DFT results

We ran r2SCAN on Li4AlNbO6 (space group C2) and found that its volume is 8.8 Å³/atom.
We ran r2SCAN+rVV10 on TlAgBiCl6 (space group C2) and found that its volume is 30.0 Å³/atom.
When TlMn(SO4)2 (space group P-1) is calculated with r2SCAN+U, the volume is 14.0 Å³/atom.
When Zr5ZnAl3 (space group P6_3/mcm) is calculated with r2SCAN, the volume is 19.8 Å³/atom.
When NiPd6Pt2 (space group C2/m) is calculated with r2SCAN, the volume is 14.7 Å³/atom.
When RbSnGeCl5 (space group C2/c) is calculated with r2SCAN+rVV10, the volume is 31.5 Å³/atom.
We ran r2SCAN on Ca2RhH5 (space group I4mm) and found that its volume is 11.6 Å³/atom.
Experiment gives C12H8N4Nd2O14 (C2/c) a volume of 11.82 Å³/atom (173 K, diffraction). When C12H8N4Nd2O14 (space group C2/c) is calculated with r2SCAN+rVV10, the volume is 11.5 Å³/atom.
In experiments on C6H4AgNO2 (P21/c), the volume is 10.83 Å³/atom (298 K, diffraction). When C6H4AgNO2 (space group P2_1/c) is calculated with r2SCAN+rVV10, the volume is 9.8 Å³/atom.
We ran r2SCAN+rVV10 on Tl4YAc3Te8 (space group R-3m) and found that its volume is 38.4 Å³/atom.
When RbNaAl2Br8 (space group R-3) is calculated with r2SCAN+rVV10, the volume is 31.5 Å³/atom.
We ran r2SCAN on CaYPt2Ga2 (space group P-3m1) and found that its volume is 20.6 Å³/atom.